DFT results

With CAM-B3LYP, we obtain for cobalt incorporated on the gallium sublattice (site 2 of 2) in β-Ga2Se3 in Cc, no. 9 (1/12 substitution) (remark: doubtful) a calculated widest gap near the Fermi level of 2.810 eV. Experiment gives undoped Ga2Se3 (β, Cc) a band gap of 2.04 eV (77 K, indirect, electroabsorption).
Calculations on Sn substituting for Sb (10-fold site) in RbKAuSb in Amm2 (1 in 8) with GGA-PBEsol yield a calculated widest gap near the Fermi level of 0.573 eV and a calculated gap between filled and empty levels of 0.000 eV.
Calculations on tantalum incorporated on the vanadium sublattice in NiVO4 in Imma, no. 74 (1/6 substitution) with r²SCAN yield a calculated widest gap near the Fermi level of 0.254 eV and a calculated gap between filled and empty levels of 0.254 eV.
Calculations on silicon incorporated on the aluminum sublattice in Fr2TlAlF6 in Fm-3m, no. 225 (1/4 substitution) with HSE yield a calculated widest gap near the Fermi level of 6.436 eV and a calculated gap between filled and empty levels of 0.000 eV.
With r²SCAN+D3(BJ), we obtain for Zr2TiSn2Se10 in P3m1, no. 156 a calculated widest gap near the Fermi level of 0.353 eV and a calculated gap between filled and empty levels of 0.353 eV.
Calculations on rock-salt ZnO in Fm-3m with HSE yield a calculated widest gap near the Fermi level of 2.701 eV and a calculated gap between filled and empty levels of 2.701 eV. In experiments on ZnO (phase not stated), the band gap is 3.37 eV (intrinsic ZnO).
With PBEsol+D3(BJ), we obtain for a neutral vacant tellurium site in BaIn2Te4 in I422, no. 97 (28-atom simulation cell) a calculated widest gap near the Fermi level of 0.818 eV and a calculated gap between filled and empty levels of 0.818 eV.
With r²SCAN, we obtain for a neutral Ta vacancy in TaN in I41md (36-atom cell) a calculated widest gap near the Fermi level of 0.255 eV and a calculated gap between filled and empty levels of 0.000 eV. As measured, undoped TaN (ε, hexagonal B35) has a band gap of 0 eV (a metal, no gap).
Calculations on Al8PAs3Sb4 in R3m, no. 160 with TPSS yield a calculated widest gap near the Fermi level of 0.545 eV and a calculated gap between filled and empty levels of 0.545 eV.
Calculations on beta-GaSe with HSE06+D3(BJ) yield a calculated widest gap near the Fermi level of 1.894 eV and a calculated gap between filled and empty levels of 1.894 eV. As measured, it has a band gap of 2.0 eV.
Calculations on a neutral vacant antimony site in Rb5AgSb2 in R-3m, no. 166 (32-atom simulation cell) with HSE (remark: doubtful) yield a calculated widest gap near the Fermi level of 0.854 eV and a net spin moment of the cell of 1 μB.
With PBEsol+D3, we obtain for ZnSiO3 ilmenite a calculated widest gap near the Fermi level of 4.008 eV and a calculated gap between filled and empty levels of 4.008 eV.